First-principles data

wurtzite BeO in P63mc, at 3 GPa / GGA-PBEsol / mean atomic volume 6.8 A^3/atom [experiment: BeO (P63mc) at ambient pressure: volume 6.90 Å³/atom (diffraction)]
tetragonal lead zinc sulfide (PbZnS2) in P-4m2 / GGA-PBEsol / mean atomic volume 25.8 A^3/atom